Calculated properties

tetragonal Ca3Al2Sn2SiO12 (space group I4_1/acd, #142); hybrid DFT (HSE06); V/N 11.8 Å³/atom
Ga2GeSe (space group I-42d), temperature: 300, grain: 20; Boltzmann equation in PET-MAD, on a structure that the potential relaxed and DFT didn't; orientationally averaged lattice thermal conductivity κ_lat with grain-boundary scattering (d = 20 nm, T = 300 K, ML potential, BTE) 2.443 W/(m·K)
monoclinic boron trisulfide (space group P2_1/c, #14); r²SCAN+rVV10; D_calc 1.99 g cm⁻³; energy relative to competing phases -15 meV/atom; cohesive energy of the solid 4.85 eV atom⁻¹ [observed: density = 1.93 g/cm³ (monoclinic); B2S3 (phase not stated): cohesive energy = 4.4 eV per atom (heats of formation)]
wurtzite gallium monoarsenide (space group P6_3mc, #186); DFT (r2SCAN); electronic part of the relative permittivity at the r²SCAN level 11.08 [observed: GaAs (cubic, F-43m): electronic permittivity = 10.9]
rhombohedral ScInF6 (space group R-3, #148); r²SCAN+rVV10; V/N 14.0 Å³/atom
hexagonal KTa3S6 (space group P-62m, #189); DFT (r2SCAN); resistivity × mean free path (ρλ) 29.0 10⁻¹⁶ Ω m²; (ρλ)_min (best transport axis) 19.4 10⁻¹⁶ Ω m²; signed spin polarisation of the current (majority +, minority −) -3 %
RbAgHfTe3 (space group P21/m); hybrid DFT (HSE06); κph(300 K) along a from HSE06 Boltzmann transport calculations 0.46 W/(m·K); bb component of the lattice thermal conductivity tensor at 300 K (BTE with HSE06 force constants) 1.32 W/(m·K); lattice thermal conductivity along the c axis at 300 K (BTE, HSE06) 0.60 W/(m·K); phonon mean free path at 50% cumulative lattice thermal conductivity at 300 K (BTE, HSE06) 20.4 nm; average isotopically pure lattice thermal conductivity at 300 K (BTE, HSE06) 0.88 W/(m·K); HSE06-BTE ratio of four-phonon to total scattering for heat-conducting modes at T = 300 K 11.8 %
CaAg (space group Cmcm); optB86b-vdW; magnetization M 0.00 Bohr magnetons per atom
monoclinic SnS2O6F2 (space group P2_1/c, #14); r²SCAN+rVV10; calculated electronic band gap 4.77 eV
O1-CoO2 (space group P-3m1); r²SCAN+U+rVV10; V/N 9.8 Å³/atom [observed: CoO2 (Cm): volume = 10.12 Å³/atom (diffraction)]
tetragonal SrCrF4 (space group I4/mcm, #140); r²SCAN+U; calculated min. direct gap 3.26 eV
orthorhombic Ca6Zn2In (space group Immm, #71); r²SCAN+rVV10; second-highest principal plasma energy divided by the highest 0.87; solar-weighted absorptance of a planar surface 36 %; luminous transmittance in daylight (10 nm film) 42 %; plasmonic quality factor −ε1/ε2 at 633 nm 0.84; reflectivity at 633 nm 65 %; polarised reflectance contrast ΔR at 633 nm 2 points
orthorhombic ordered CdSe0.75S0.25 (space group Pmn2_1, #31), temperature: 300; Boltzmann equation in PET-MAD, on a structure that the potential relaxed and DFT didn't; directionally averaged lattice contribution to the thermal conductivity at 300 K (MLFF + BTE) 6.45 W/(m·K); lattice thermal conductivity (LTC) along the highest-LTC direction, MLFF-based BTE, 300 K 7.06 W/(m·K); lattice thermal conductivity along the least conductive direction at 300 K (BTE, machine-learned potential) 5.48 W/(m·K); κL anisotropy (max/min) at 300 K from the phonon BTE with an ML potential 1.29; mean phonon thermal conductivity κph at 300 K for isotopically pure material (Boltzmann transport, machine-learned force field) 6.64 W/(m·K); mean ratio of phonon linewidth to phonon frequency at 300 K from the Boltzmann equation with MLIP force constants 3.10 %
hexagonal ordered Mg0.5Hg1.5In (space group P-6m2, #187); DFT (r2SCAN); magnetization M 0.00 Bohr magnetons per atom
A15 trichromium silicide; DFT (r2SCAN); bulk modulus K 147 GPa
trigonal In4Sb2S9 (space group P-3c1, #165); hybrid DFT (HSE06); calculated electronic band gap 1.47 eV
Ti(CO3)2 (space group Pa-3), temperature: 300, grain: 20; DFT (r2SCAN); phonon thermal conductivity along the c axis at 300 K from r2SCAN Boltzmann transport calculations 1.27 W/(m·K)
Ti2O(PO4)2 (space group C2/m); DFT (r2SCAN); V/N 11.5 Å³/atom [observed: Ti2O(PO4)2 (P-1): volume = 14.88 Å³/atom (diffraction)]
orthorhombic magnesium silicon nitride, temperature: 300; DFT (r2SCAN); lattice thermal conductivity along the most conductive direction at 300 K (BTE, r2SCAN) 61.32 W/(m·K); Tr(κL)/3 of the isotopically pure material at 300 K (BTE, r2SCAN functional) 60.76 W/(m·K); fractional four-phonon contribution to the inverse lifetime of heat-carrying phonons at 300 K from Boltzmann transport theory at the r2SCAN level 2.0 %; phonon mean free path at 50% cumulative lattice thermal conductivity at 300 K (BTE, r2SCAN) 212.8 nm; lattice thermal conductivity along the a axis at 300 K from the Boltzmann transport equation with r2SCAN 54.13 W/(m·K); phonon thermal conductivity along b at 300 K from r²SCAN Boltzmann transport calculations 61.32 W/(m·K) [observed: thermal conductivity = 23 W/(m K) (polycrystal, 300 K)]
monoclinic Al2SiTe (space group C2/m, #12), (001) slab; r²SCAN+rVV10; surface formation energy 0.12 J/m^2
trigonal Ga4Al2O9 (space group P-3c1, #165); DFT (r2SCAN); V/N 9.3 Å³/atom
LiCaAlN2 (space group P21/c); DFT (r2SCAN); D_calc 2.98 g cm⁻³; energy relative to competing phases -24 meV/atom; cohesive energy of the solid 4.59 eV atom⁻¹
Hf4MnN2 (space group Cmcm); r²SCAN, for the best-conducting or the mean polarisation (remark: above a zero of ε1 at 1.08 eV that is too damped to count); energy of the first plasmon for the polarisation of highest conductivity or averaged over polarisations 18.63 eV
Bi2NiO6 (space group P-31m); r²SCAN+U; magnetization M 0.00 Bohr magnetons per atom